DFT results

When Cs₂NiBrCl₅ (I4mm) (biaxial ε_∥ = +2.4%, (001) plane) is calculated with sX-LDA, the theoretical E_g^dir is 1.560 eV.

When HgZnSeTe (P3m1) is calculated with PBEsol0, the theoretical E_g^dir is 0.886 eV.

We ran CAM-B3LYP on RbYbSe₂ (R3̄m) (biaxial ε_∥ = +0.5%, (0001) plane) (remark: 4f levels left out) and found that its theoretical E_g^dir is 6.328 eV.

When C₁₀H₆S₂ (P1̄) (pressurized to 0.5 GPa) is calculated with HSE06+D3, the theoretical E_g^dir is 3.298 eV.

We ran sX-LDA on C₂₃H₁₁F₅O₂S₂ (P1̄) (pressurized to 2 GPa) and found that its theoretical E_g^dir is 1.689 eV.

When Na₃BiAs₆Se₁₂ (P3̄) is calculated with MS1, the theoretical E_g^dir is 1.585 eV.

When silicon(IV) oxide (I4₁/amd) is calculated with ωB97X, the theoretical E_g^dir is 14.70 eV. In the lab, SiO2 (P42/mnm) shows an optical gap of 8.75 eV (single crystal, 290 K, optical absorption threshold).

We ran rVV10 on PbSnS₂ (Amm2) (biaxial ε_∥ = -1%, (001) plane) and found that its theoretical E_g^dir is 0.800 eV.

We ran DFT-LDA on SrCdGeSe₄ (Ama2) and found that its theoretical E_g^dir is 1.395 eV. In the lab, it shows a band gap of 1.9 eV (orthorhombic).

When BeZn₄Se₃Te₂ (Imm2) is calculated with r2SCAN0, the theoretical E_g^dir is 3.151 eV.

When SnSi₃ (P4̄m2) is calculated with MN15, the theoretical E_g^dir is 1.826 eV.

When Te₂Se (P6₃mc) (under uniaxial strain of -1.5% in the [0001] direction) is calculated with revM11, the theoretical E_g^dir is 4.294 eV.